DFT results

With LDA, we obtain for Mo2S3Se (Pm) (remark: doubtful) an effective mass of electrons of 0.58 m0. Calculations on MoW3Se4TeS3 (Pm) with PET-OMat-S+D3(BJ) (machine-learned potential) yield a K_0 of 57 GPa. In experiments on Al3Ni (Pnma), the formation enthalpy is -150.62 kJ/mol, or -0.39028 eV/atom (298 K). With PBEsol, we obtain for Al3Ni (P21/m) a formation energy of -0.25 eV/atom. With PBEsol, we obtain for a neutral O vacancy (site 1 of 4) in HfTi2GeO8 (Cmm2) (24-atom cell) a calculated maximum bandgap in the neighbourhood of the Fermi energy of 0.794 eV and a calculated HOMO-LUMO gap of 0.794 eV. Calculations on NbAlN2Br2 (Pm) with PBE+D3(BJ) yield an average volume per atom of 17.3 Å3/atom. With PW91, we obtain for the (111) alpha′-InAg3 surface (Pm-3m) (7.3 Å thin film) (remark: doubtful) a D(E) averaged from about 0.2 eV below to about 0.2 eV above E_F of 0.546 states/eV per atom. Calculations on BN (P-6m2) with vdW-DF-cx yield an effective mass of electrons of 0.85 m0. With PBEsol, we obtain for SiGe5N8 (R-3m) an effective mass of electrons of 0.40 m0. Calculations on Al3GaSb3Bi (Pmm2) with PET-MAD-S 1.6 (machine-learned potential) yield a formation energy of -0.18 eV/atom. With r²SCAN, we obtain for Sn3La5 (P63/mcm) a D(E) averaged from about 0.4 eV below to about 0.4 eV above E_F of 0.901 states/eV per atom. With r²SCAN, we obtain for the (101) TiSb2 surface (I4/mcm) (4.3 Å thin film) a WF of 4.58 eV. Calculations on a neutral Hg antisite on the Zn site (HgZn) (site 3 of 3) in Zn3HgMgS5 (Cm) (cell size N_atoms = 30) with HSE06@PBE yield a calculated maximum bandgap in the neighbourhood of the Fermi energy of 1.937 eV and a calculated HOMO-LUMO gap of 1.937 eV. With LAK, we obtain for Ge2SiC (P3m1) a D(E) averaged from about 0.4 eV below to about 0.4 eV above E_F of 0.090 states/eV per atom. Calculations on the (110) LaSO surface (Cmce) (10.9 Å thin film) with PBE0@PBE yield a calculated min. direct gap of 3.713 eV. With PBE, we obtain for a neutral Ga antisite on the Co site (GaCo) in Ga5CoY (P4/mmm) (cell size N_atoms = 28) an avg. 1NN radial relaxation around the defect (+ outward, − inward) of 0.120 Å and a maximum host-atom displacement of 0.121 Å. With PBE+D3(BJ), we obtain for a 2D slab of MoSTe (P63mc) (5 layers thick) a calculated bandgap energy of 0.00 eV. With PET-OMAD-S (machine-learned potential), we obtain for the (100) surface of anhydrite (CaSO4) (Cmcm) (3.5 Å thin film) a surface energy γ of 0.37 J/m2. Calculations on GaIn2Te3 (P-3m1) with PBE yield a D(E) averaged from about 0.4 eV below to about 0.4 eV above E_F of 0.449 states/eV per atom. With PET-OMat-S (machine-learned potential), we obtain for InBP2 (R3m) an average volume per atom of 18.3 Å3/atom. With PBEsol, we obtain for HgCaAs (P-62m) a lattice parameter a of 7.618 Å, a cell length c of 4.220 Å, a density ρ of 7.413 g/cc, a mean distance to the closest neighbouring atom of 2.937 Å and a mean separation ⟨d⟩ between arsenic and its 9 closest neighbors of 3.013 Å. Calculations on a 2D slab of SnGeS4 (I41/a) (number of layers: 1) with r²SCAN yield a calculated min. direct gap of 1.932 eV. With AM05, we obtain for a thin (001)-oriented layer of InTe (roughly 9 Å in thickness, outermost In sites occupied by Zn) a calculated bandgap energy of 0.00 eV. Calculations on Ni2SiO4 (Fd-3m) with PBE yield a net magnetization of 0.57 Bohr magnetons per atom. With PBE, we obtain for ZrHfO4 (C2/m) (remark: doubtful: the cell's symmetry or starting geometry may have kept it from a lower structure) a mean distance to the closest neighbouring atom of 2.199 Å and a shortest interatomic contact of 2.195 Å. Calculations on HgAlInS2Se2 (C2) with HSE06@PBE yield a calculated maximum bandgap in the neighbourhood of the Fermi energy of 2.152 eV and a calculated HOMO-LUMO gap of 2.152 eV. Calculations on Te on the As site (TeAs) (site 2 of 2) in Ga2SbAs (Pmm2) (site fraction 1/6) with PBE yield a lattice parameter a of 4.294 Å, a lattice parameter b of 12.88 Å, a cell length c of 6.029 Å, an avg. dopant–NN distance (4 neighbors) of 2.786 Å and a change in average atomic volume of 3.670 %. Calculations on Sc4AlInN6 (Cmmm) with PET-OMat-S+D3(BJ) (machine-learned potential) yield a polycrystalline shear modulus in the Voigt-Reuss-Hill approximation of 143.2 GPa, a Young's modulus E in the Hill approximation of 347.0 GPa and a highest Γ-point phonon frequency of the simulation cell of 624.3 cm⁻¹. Calculations on the (110) surface of HfTaNbC3 (I4mm) (9.1 Å film) with PW91 (remark: doubtful: it includes the strain energy of another functional's geometry) yield a surface energy γ of 1.43 J/m2. With rVV10, we obtain for FeMnPBr (Pmm2) a formation energy of -0.11 eV/atom. Calculations on the (11-20) surface of InAlPAs (R3m) (10.3 Å film) with PBE yield a surface energy γ of 0.54 J/m2. In the lab, TiSi (Pnma) shows a formation enthalpy of -145 kJ/mol (direct reaction calorimetry). With PBEsol, we obtain for FeB-type TiSi a formation energy of -0.86 eV/atom. With PET-OMAD-S (machine-learned potential), we obtain for a neutral Ti antisite on the Si site (TiSi) (site 2 of 2) in Ti3TaSi4 (Pmmm) (32-atom supercell, elemental reference states) an energy of formation of 0.21 eV.